* rock-salt lead monoselenide, +1.6% [110] uniaxial strain, lateral dimensions fixed: DFT-PBEsol mean nearest-neighbour distance 3.052 Å, shortest Se nearest-neighbour distance 3.052 Å, maximum first-shell bond length around selenium 3.076 Å
* Mg4SSeTe2 in P-42m, -1% biaxial strain in the (001) plane: HSE06@PBE calculated min. direct gap 2.609 eV
* Nb<sub>3</sub>TiO<sub>8</sub> in P-43m, cubic: MACE-MPA-0 (machine-learned potential) elastic stiffness coefficient c<sub>11</sub> 319.8 GPa, elastic stiffness coefficient c<sub>12</sub> 185.9 GPa, elastic stiffness coefficient c<sub>44</sub> -81.33 GPa
* LiAg<sub>3</sub>I<sub>4</sub> in C2/m, monoclinic: DFT-PBE mass density 5.994 g/cm^3, mean nearest-neighbour distance 3.056 Å, a-axis lattice constant 14.39 Å, b lattice parameter 4.351 Å, unit cell dimension c 7.529 Å, angle β between the conventional lattice vectors a and c 99.93 °
* GaAl<sub>3</sub>As<sub>4</sub> in Cm, monoclinic: DFT (LDA) cell volume per atom 22.4 Å3/atom
* RuCo2PtSi8 in P2/m: DFT-PBE density of states within about 0.4 eV of the Fermi energy 0.348 states/eV per atom
* Pt<sub>3</sub>PdSi<sub>4</sub> in Pm, monoclinic: DFT (LDA) cell volume per atom 14.6 Å3/atom
* tetragonal rutile tin(IV) oxide, +2.4% (110) biaxial strain: rigid-ion Morse (force field) ΔE vs. the undeformed cell 20.62 meV/atom, average in-plane stress (tensile positive) 10.93 GPa
* Al<sub>3</sub>GaN<sub>4</sub> in Pm-3m, cubic, +1.5% (001) biaxial strain: DFT-PBEsol static dielectric constant 27.0
* CoNi<sub>3</sub>Si<sub>8</sub> in Pm-3m, cubic, -1.5% (111) biaxial strain: DFT-PBE a-axis lattice constant 5.370 Å, mass density 4.930 g/cm^3, mean nearest-neighbour distance 2.311 Å, shortest Ni nearest-neighbour distance 2.324 Å, maximum first-shell bond length around nickel 2.352 Å, relative change in the (111) interplanar spacing 0.938 %
* CaHfO2S in P4/mmm, at 3 GPa: HSE06@PBE calculated min. direct gap 4.215 eV
* ScZrVMn in Pmmm, orthorhombic, [100]–[010] shear strain: +6.75%: DFT-PBEsol (remark: not the ground state) magnetic moment per atom 1.01 μB/atom
* BaPb3Al2Ta2O12 in I4mm: PW91 (remark: doubtful) hole effective mass (harmonic mean over directions) 0.931 m_e
* Ge4ScBi3Te10 in Pm: DFT-PBEsol cell volume per atom 30.6 Å3/atom
* HfSnS<sub>4</sub>, 2D form: DFT (r2SCAN) (remark: without LO-TO splitting) maximum zone-center phonon frequency (no LO-TO splitting) 344 cm^-1
* SnGe in P6<sub>3</sub>mc, hexagonal: GFN1-xTB (tight binding) cell volume per atom 28.3 Å3/atom
* Ba2ZrTiO6 in P4/mmm, -2.4% biaxial strain in the (100) plane: DFT-PBEsol ΔE vs. the undeformed cell 18.31 meV/atom, average in-plane stress (tensile positive) -9.217 GPa
* Cd2BeSe3 in P3m1: DFT (LDA) (remark: doubtful) softest optical mode frequency at q = 0 (negative if unstable) 24.69 cm^-1
* Bi<sub>2</sub>FeAlO<sub>6</sub> in R3, rhombohedral, (0001)-plane biaxial strain: +3%, cell clamped out of plane: PBEsol0 (remark: not the ground state) calculated electronic band gap 3.81 eV
* MgZnO<sub>2</sub> in P-6m2, hexagonal, [0001] axis strained uniaxially by +0.8%: DFT-PBEsol static dielectric constant 12.8
* Hf3SnS8, sheet: DFT-PBE VBM depth below vacuum 6.66 eV
* Cu<sub>2</sub>Zn<sub>3</sub>O<sub>5</sub> in Imm2, orthorhombic: DFT (r2SCAN) density of states within about 0.2 eV of the Fermi energy 0.345 states/eV per atom, spin polarization P close to the Fermi level -89.46 %, maximum site-projected spin moment 0.610 μ_B
* gallium monoarsenide, [110] axis strained uniaxially by +1.6%: SevenNet-0 (machine-learned potential) (remark: without LO-TO splitting) maximum zone-center phonon frequency (no LO-TO splitting) 216 cm^-1 [experiment: unstrained GaAs (F-43m): highest zone-centre phonon = 269 cm⁻¹ (far-infrared ellipsometry)]
* HfGeTe<sub>4</sub> in Cmc2<sub>1</sub>, orthorhombic: PBE+D3(BJ) cell volume per atom 28.0 Å3/atom [experiment: volume = 29.03 Å³/atom (290 K, diffraction)]
* MoTiW2O8 in Cm: DFT (r2SCAN) heat of formation -2.28 eV/atom
* scandium orthotantalate in Pc, monoclinic: DFT-PBEsol Θ<sub>D</sub> (elastic) 544.5 K
* SnGe<sub>4</sub>Si<sub>7</sub> in Cm, monoclinic, [010] axis strained uniaxially by +2.25%: HSE06@PBE calculated electronic band gap 0.80 eV
* HfCoNiSi<sub>2</sub> in I-4m2, tetragonal, [001] axis strained uniaxially by +3%: DFT-PBE cell volume per atom 13.6 Å3/atom
* WTe2, sheet: HSE06@PBE (remark: doubtful: the step to a band edge, which was taken from another method's bands, may not hold here) E<sub>vac</sub> − E<sub>CBM</sub> 3.23 eV
* Sn<sub>2</sub>S<sub>3</sub>Se in P3m1, trigonal: DFT-PBE calculated electronic band gap 0.79 eV
* Y<sub>2</sub>InGaO<sub>6</sub> in R3, rhombohedral: rSCAN (remark: doubtful) hole effective mass (harmonic mean over directions) 2.590 m_e
* GaBP<sub>2</sub> in P-6m2, hexagonal: DFT (LDA) (remark: doubtful) hole effective mass (harmonic mean over directions) 0.511 m_e